Calculated properties

Mn4HgS4Te in Cm, #8 was studied in DFT (PBEsol), where its magnetic moment equals 1.95 μB/atom. In the lab, UCu2Si2 (I4/mmm) shows a volume of 15.75 Å³/atom (diffraction). UCu2Si2 in I4/mmm, #139 was studied in DFT (PBEsol), where its mean atomic volume equals 15.1 Å^3/atom.